V2W9Sn (I4/mmm)
functional: r²SCAN
cell volume per atom: 16 Å3/atom

Ta9S5 (P4/nmm, tetragonal)
functional: r²SCAN
cell volume per atom: 18 Å3/atom

Tl2CaTe2 (P-3m1, trigonal)
functional: r2SCAN+rVV10
cell volume per atom: 35 Å3/atom

Y3CuSiSe7 (P63)
functional: HSE
cell volume per atom: 23 Å3/atom

SmBO3 (C2/c)
functional: r²SCAN
cell volume per atom: 13 Å3/atom
measured: SmBO3 (P1): volume = 11.80 Å³/atom (diffraction)

CaMn2O4 (P-6)
functional: r2SCAN+U
cell volume per atom: 11 Å3/atom
measured: CaMn2O4 (Pbcm): volume = 10.89 Å³/atom (293 K, diffraction)

GeSbTe (Imm2, orthorhombic)
functional: r2SCAN+rVV10
cell volume per atom: 28 Å3/atom

LiYS2 (Pmmn)
functional: r2SCAN+rVV10
cell volume per atom: 20 Å3/atom

ZnGa3Ge2As3Te (P-3m1, trigonal)
functional: r2SCAN+rVV10
cell volume per atom: 24 Å3/atom

wurtzite aluminum arsenide (P6_3mc, hexagonal)
functional: r2SCAN+rVV10
cell volume per atom: 23 Å3/atom
measured: AlAs (F-43m): volume = 22.67 Å³/atom (diffraction)

HfTiIn5 (Cmmm, orthorhombic)
functional: r²SCAN
cell volume per atom: 22 Å3/atom

Cu2BeGeS4 (I-4, tetragonal)
functional: r²SCAN
cell volume per atom: 17 Å3/atom

Zr2OsPd2Tl2 (I4/mmm, tetragonal)
functional: r²SCAN
cell volume per atom: 20 Å3/atom

chalcostibite-type copper antimony diselenide
functional: optB86b-vdW
cell volume per atom: 23 Å3/atom

calcium nickel nitride (CaNiN) (P4_2/mmc, tetragonal)
functional: r2SCAN+rVV10
cell volume per atom: 14 Å3/atom
measured: volume = 14.98 Å³/atom (diffraction)

Ti8Ge16O47Te (P1)
functional: HSE
cell volume per atom: 13 Å3/atom

Rh5Cu3Ga11 (R3m, rhombohedral)
functional: r²SCAN
cell volume per atom: 15 Å3/atom

Ba4GeP4 (P-43n, cubic)
functional: r²SCAN
cell volume per atom: 32 Å3/atom

NaNbO3 (R3c)
functional: r2SCAN+rVV10
cell volume per atom: 12 Å3/atom
measured: volume = 11.93 Å³/atom (84 K, diffraction)

BaRe2P2 (I4/mmm, tetragonal)
functional: r²SCAN
cell volume per atom: 20 Å3/atom

Cs2ZnTiS4 (Fddd, orthorhombic)
functional: r²SCAN
cell volume per atom: 31 Å3/atom

K4Nb9O16 (Fmm2, orthorhombic)
functional: r²SCAN
cell volume per atom: 14 Å3/atom

LiVMoS4 (Pmma)
functional: HSE
cell volume per atom: 16 Å3/atom

Ti6Ni17Ge4Si3 (I4/mmm, tetragonal)
functional: r²SCAN
cell volume per atom: 12 Å3/atom